Formula, Symmetry, Case, Functional, Remark, Calculated Eg [eV], experimental value
In4P3Sb, -, "(11-20) film, thickness ≈ 11 Å, indexed as {110} in the underlying cubic cell", HSE06, -, 1.27, -
W-Pd compound WPd4, R-3m, "(10-11) face, 4.8 Å thin film", HSE06, -, 0.00, -
Bi2OSF2, Pmc21, -, HSE06, -, 3.33, -
V-Mo-Mn compound V5MoMn4, P4/mmm, "(101) face, 11.3 Å thin film", r²SCAN+rVV10, -, 0.00, -
beta-dicobalt diphosphate, -, "(110) face, 5.0 Å thin film", HSE06, doubtful: two programs disagree under PBEsol, 4.23, -
Ti-Ni-Sn compound TiNi2Sn, Fm-3m, "(110) face, 4.3 Å thin film", HSE06, -, 0.00, "bulk TiNi2Sn (Heusler, Fm-3m): band gap = 0 eV (a metal, no gap)"
ZrNbCAs, P-3m1, "(11-20) surface, 8.4 Å film", HSE06, -, 0.00, -
Ba-Fe-Cu-Ga compound BaFeCuGa5, C2/m, -, MGGAC, -, 0.00, -
Ba-Ca-Bi compound BaCaBi, P4/nmm, -, HSE06, -, 0.00, -
CdZnS2, Pmc21, -, evGW0@PBEsol, -, 2.66, -
TaPbS2, Cmcm, -, PBEsol, -, 0.00, "TaPbS2 (P63/mmc): band gap = 0 eV (a metal, no gap)"
Y5SbBi4, I4/m, "(100) face, 9.8 Å thin film", PBEsol, -, 0.00, -
InGaAsSb, P2221, -, r²SCAN, -, 0.00, -
barium strontium silicide (BaSrSi4), P2/m, -, TPSS, -, 0.00, -
Ag-Sn compound Ag5Sn, Cmmm, -, HSE06, -, 0.00, -
CaAsP2, P-1, -, SOGGA11-X, -, 2.66, -
CuBaSO, Pmmm, -, HSE06, -, 0.00, -
calcium cobalt manganese oxide (Ca3CoMnO6), R-3c, -, mBEEF, -, 0.00, "Ca3CoMnO6 (R-3c): band gap = 1.73 eV (film, UV-visible absorption)"
MgTeO4, P2/c, -, HSE06, -, 3.76, -
NbS2Br2, C2/m, "sheet, 3 ML", r²SCAN+rVV10, -, 1.77, -
TiAgZnIn, P4mm, "(110) surface, 6.3 Å film", HSE06, -, 0.00, -
Zr-Cu-Sn compound ZrCuSn, P-6m2, "(11-20) face, 6.6 Å thin film", HSE06, -, 0.00, -
elemental manganese (Mn), P6/mmm, -, HSE06, -, 0.00, "Mn (phase not stated): band gap = 0 eV (a metal, no gap)"
cesium potassium gold arsenide (Cs3K2AuAs2), R-3m, -, HSE06, -, 1.56, -
LaNiBi, F-43m, "(110) surface, 11.7 Å film", HSEsol, -, 0.41, -
barium lanthanum fluoride (BaLaF5), P4/mmm, -, EV93, -, 5.32, -
discandium carbide (Sc2C), R-3m, "(11-20) face, 13.2 Å thin film", HSE06, -, 0.00, -
platinum tin telluride (PtSnTe), Pca21, "(100) face, 9.7 Å thin film", optB88-vdW, -, 0.00, -
Cr-Co-Al compound CrCo5Al4, P4/mmm, -, PBEsol+DMFT, -, 0.00, -
palladium telluride (Pd2Te3), P-3m1, -, HSE06, -, 0.00, -
tungsten hemicarbide (W2C), P-31m, "(11-20) face, 5.2 Å thin film", HSE06, -, 0.00, "bulk W2C (hexagonal): band gap = 0 eV (a metal, no gap)"
BiSb2GaSe6, Cm, "sheet, 3 ML", HSE06, -, 0.90, -